We ran r2SCAN+D3 on HgCdSBr (space group Cmmm) and found that its formation energy is -0.35 eV/atom. When cubanite (CuFe2S3) (space group Pnma) is calculated with revTPSS, the spin moment of Fe is 2.89 μB. Experiment gives it an ordered moment of 3.2 μB (orthorhombic cubanite, single crystal, for Fe, neutron diffraction).